PET-OMat-S (machine-learned potential) predicts that ScNbO4 (space group Pmn21) (-1% uniaxial strain along [001]) has an atomic volume of 12 A^3/atom.
DFT (PBE) predicts that InGa3AlSb5 (space group Imm2) (+2.4% biaxial strain in the (001) plane) (remark: doubtful) has a strain energy of 7.048 meV per atom.
MACE-MPA-0 (machine-learned potential) gives GeSiO4 (space group I-4, #82) an E_form of -2.4 eV/atom.
Experiment gives unstrained GaN (P63mc) a highest zone-centre phonon of 692 cm⁻¹ (300 K, inelastic x-ray scattering). DFT (PBE) gives wurtzite gallium mononitride (biaxially strained by -3% in the (11-20) plane) (remark: without LO-TO splitting) a highest Γ-point phonon frequency of 699 cm⁻¹.
WC gives Co6VTa (space group P-6m2, #187) (remark: doubtful: it includes the strain energy of another functional's geometry) an E_form of -0.2 eV/atom.
DFT (PBE) predicts that a sheet of W2VS5Se (remark: doubtful) has a work function φ of 5.7 eV.
DFT (PBE) gives Hg2BaSi2Se7 (space group Pc, #7) (remark: doubtful: it includes the strain energy of another functional's geometry) an E_form of -0.6 eV/atom.
DFT (PBE) gives LaAsO4 (lanthanum orthoarsenate) (space group Cmc21, #36) an atomic volume of 13 A^3/atom.
r2SCAN meta-GGA gives BiZr (space group P63/mmc, #194) (remark: without LO-TO splitting) a highest Γ-point phonon frequency of 181 cm⁻¹.
DFT (PBE) gives ZrSi5C5Sn (space group Cm, #8) an average DOS within approximately ±0.4 eV of the Fermi level of 0.160 states/eV per atom.
PBE+U predicts that FeRb4Ge2O7 (space group P-1, #2) has an atomic volume of 21 A^3/atom.
DFT (PBEsol) predicts that NbTiO4 (space group Pca21, #29) (biaxially strained by -3.6% in the (100) plane) has an average DOS within approximately ±0.4 eV of the Fermi level of 0.510 states/eV per atom, a spin polarization near the Fermi level of 28.42 % and a maximum spin magnetic moment on a single atom of 0.337 Bohr magnetons.
r2SCAN meta-GGA gives ZnCd2MgS4 (space group Cm, #8) (cell parameters taken from MgCd2ZnSe4) a me* of 0.18 m0.
r2SCAN meta-GGA gives Al2AgCo (space group P4/mmm, #123) (-3.6% biaxial strain parallel to (001), zero out-of-plane strain) an average DOS within approximately ±0.2 eV of the Fermi level of 0.248 states/eV per atom, a mean carrier speed at the Fermi energy of 8.404 10⁵ m/s, a spin polarization near the Fermi level of 31.99 % and a maximum spin magnetic moment on a single atom of 0.606 Bohr magnetons.
DFT-LDA gives CdSnSSe (space group R3m, #160) a lowest Γ-point phonon frequency excluding acoustic modes (imaginary reported as negative) of 72.31 cm⁻¹.
r2SCAN meta-GGA gives Ag3Bi2SbSe6 (space group P-3m1) a computed band-gap energy of 0.2 eV.
DFT (PBEsol) predicts that VRbO2 (space group P4/mmm, #123) (cell parameters taken from KVO2) has an average DOS within approximately ±0.2 eV of the Fermi level of 0.817 states/eV per atom, a mean carrier speed at the Fermi energy of 2.072 10⁵ m/s, a spin polarization near the Fermi level of 98.36 % and a maximum spin magnetic moment on a single atom of 2.195 Bohr magnetons.
PBE+U predicts that GaOs5Eu2Si8 (space group I4/mmm, #139) has a magnetic moment of 0.9 μ_B/atom.
Experiment gives Ba2YRuO6 (Fm-3m) a = 8.333 Å (295 K, synchrotron X-ray powder diffraction). DFT (PBEsol) gives double perovskite barium yttrium ruthenium oxide a volumetric mass density of 6.480 g/cm^3, an average nearest-neighbor distance of 2.175 angstrom, a unit cell dimension a of 8.314 angstrom and a mean Y-site bond distance (CN = 6) of 2.206 angstrom.
Experimentally, CrKRb2F6 (Fm-3m) has a = 8.817 Å (diffraction). DFT (PBE) predicts that cubic elpasolite CrKRb2F6 has a unit cell dimension a of 8.964 angstrom, a volumetric mass density of 3.468 g/cm^3 and an average nearest-neighbor distance of 2.245 angstrom.
HSE06@PBE gives SnGeTe2 (space group R-3m, #166) a computed Eg^dir of 0.406 eV.
DFT (PBEsol) gives HgCd3STe3 (space group Pm, #6) (biaxially strained by -0.5% in the (100) plane) a maximum first-shell S–neighbour separation r_max of 2.636 angstrom and an out-of-plane strain normal to (100) of 0.413 %.
LDA (VWN) gives rocksalt molybdenum monocarbide (cell parameters taken from NbC) a magnetic moment of 0.0 μ_B/atom.
DFT (PBE) predicts that Ni6Fe11Er2 (space group R-3m, #166) (remark: 4f levels left out) has a computed k-mesh bandgap (can be wider than the actual bandgap, values under 0.1 eV given as 0) of 0.00 eV.